Al4BaPt4 (1 0 1) surface (No. 87), 8.2-Å-thick slab
functional: r2SCAN+SOC
work function: 3.98 eV

EuGe3Pt (1 0 0) surface (No. 107), 6.7-Å-thick slab
functional: PBEsol
remark: doubtful
electronic density of states near the Fermi level (within about 0.2 eV): 1.114 states/eV per atom

Cd3Se2Te (No. 157), Ga_Cd defect (next to 4 Se), 1/18 substitution
functional: r²SCAN
ΔE_sub: 1.10 eV

Ga2PdPt3Y2 (No. 156)
functional: PBEsol
electronic density of states near the Fermi level (within about 0.4 eV): 0.486 states/eV per atom

kusachiite (copper bismuth oxide)
functional: HSE06
remark: not the ground state
calculated largest eigenvalue gap in the neighborhood of the Fermi level: 2.503 eV
calculated occupied-unoccupied gap: 2.503 eV
maximum local spin moment: 0.710 μ_B
measured: band gap = 1.7 eV, ordered moment = 0.93 μB (for Cu, 1.5 K, neutron powder diffraction)

MgLa2Zn (P4/mmm), (110) surface, 10.7 Å film
functional: HISS
remark: doubtful: it includes the strain energy of another functional's geometry
surface energy per unit area: 0.84 J/m²

Mg2RhSr (0 0 1) surface (No. 63), 16.0-Å-thick slab
functional: HSE06
electronic density of states near the Fermi level (within about 0.2 eV): 0.389 states/eV per atom

S4Se2Sn3 (No. 146)
functional: MS-PBEl
calculated smallest direct gap: 1.650 eV